At the r2SCAN+D3 level, B2 GaRh shows a V/N of 13 Å^3/atom. As measured, it has a volume of 13.55 Å³/atom (diffraction).
According to DFT-PBEsol, monoclinic Cl3Cr has a V/N of 24 Å^3/atom. Experiment gives Cl3Cr (P3212) a volume of 22.60 Å³/atom (diffraction).
At the r2SCAN+D4 level, L21 AlCo2Ti shows a m_spin(Co) of 1.09 Bohr magnetons. In the lab, it shows an ordered moment of 0.35 μB (for Co).
At the DFT (r2SCAN) level, CGeTi2 MAX phase shows a cohesive energy (Ec) of 6.10 eV atom⁻¹.
According to vdW-DF3-opt2, O20P5Rb3Ti3 (Pca21) has a calculated minimum direct band gap of 2.75 eV. Measurements on it find a band gap of 3.54 eV (orthorhombic, UV-Vis diffuse reflectance).
According to vdW-DF3-opt2, corundum-type Mg4O9Ta2 (P-3c1) has a formation energy of -3.0 eV atom⁻¹.
According to revPBE, Ba2BiInSe5 (Cmc21) has a lattice parameter along the a axis of 4.398 Å, a b of 19.666 Å and a lattice constant c of 13.592 Å. As measured, it has a = 4.328, b = 19.117, c = 13.181 Å (293 K, diffraction, on the paper's own axes).
According to hybrid DFT (HSE06), Dy-211 (BaCuDy2O5) has a formation energy of -2.8 eV atom⁻¹.
At the DFT-PBEsol level, alpha-Bi2Mg3 (P-3m1) shows a G (polycrystalline average) of 16.4 GPa, an effective isotropic Young modulus Y of 43.4 GPa, an aggregate Poisson's ratio of 0.319, an elastic modulus C11 of 64.1 GPa, an elastic modulus C12 of 34.5 GPa and an elastic modulus C13 of 22.7 GPa. In the lab, it shows a shear modulus of 13.4 GPa (resonant ultrasound spectroscopy) and a Young's modulus of 36 GPa (by resonant ultrasound spectroscopy).
At the r2SCAN+D4 level, mullite-type BiMn2O5 shows a m_spin(Mn) of 3.17 Bohr magnetons.
At the vdW-DF-cx level, LaTe3 (Cmcm) shows a formation energy of -1.1 eV atom⁻¹.
At the HSE06+D3 level, inverse spinel Fe2O4Ti (Imma) (remark: D3 may have made this false) shows a calculated minimum direct band gap of 1.36 eV. Experiment gives Fe2O4Ti (Fd-3m) a band gap of 2.12 eV.
According to hybrid DFT (HSE06), TlCr5Se8 (C2/m) (on the r2SCAN structure) has a calculated band gap Eg of 0.9 eV.
According to DFT-PBE, YAB (Al3B4O12Y) (R32) has a lattice parameter along the a axis of 9.359 Å and a lattice constant c of 7.315 Å. When it is measured, a = 9.285, c = 7.23 Å (huntite-type trigonal, 300 K, hexagonal setting, powder X-ray diffraction).
According to AM05, bytízite (Cu3SbSe3) has a formation energy of -0.1 eV atom⁻¹. Experiment gives it a formation enthalpy of -164 kJ/mol, or -0.2428 eV/atom (298 K, EMF).
According to rVV10, Cd4I3P2 (Pbca) has a calculated band gap Eg of 1.2 eV.